[DFT (LDA)] monoclinic Hg2MgCl6 in C2/m, no. 12: average volume per atom = 23 Å^3/atom
[PET-OMat-S (machine-learned potential)] tetragonal ordered CdSn0.5Si0.5P2 in I-4, no. 82, (110) plane strained biaxially by +2.4%: average volume per atom = 25 Å^3/atom
[HSE12s] tetragonal SnSrP in P4/nmm, no. 129: average volume per atom = 29 Å^3/atom
[r2SCAN+rVV10] trigonal In2Sn2STe4 in P-3m1, no. 164: average volume per atom = 30 Å^3/atom
[PET-OMAD-S (machine-learned potential)] monoclinic Al2CaBa2As4 in C2/m, no. 12: average volume per atom = 26 Å^3/atom
[HISS] WCo5 in P-62m (remark: doubtful: the cell isn't fully relaxed): average volume per atom = 13 Å^3/atom
[HISS+SOC] tetragonal PtNb2 in I4/mcm, no. 140, (001) plane strained biaxially by -1.6%: average volume per atom = 17 Å^3/atom
[PET-OMat-S (machine-learned potential)] orthorhombic Co2MoTa3 in Fmm2, no. 42: average volume per atom = 15 Å^3/atom
[mBEEF] tetragonal strontium hafnate in I4/mcm, no. 140: average volume per atom = 14 Å^3/atom
[DFT (LDA)] A15 IrCr3: average volume per atom = 12 Å^3/atom; vs experiment: volume 12.71 Å³/atom (diffraction)
[N12] tetragonal AgRhMg4 in P4/mmm, no. 123: average volume per atom = 18 Å^3/atom
[BEEF-vdW] tetragonal AlW2Ti3 in P4/mmm, no. 123: average volume per atom = 16 Å^3/atom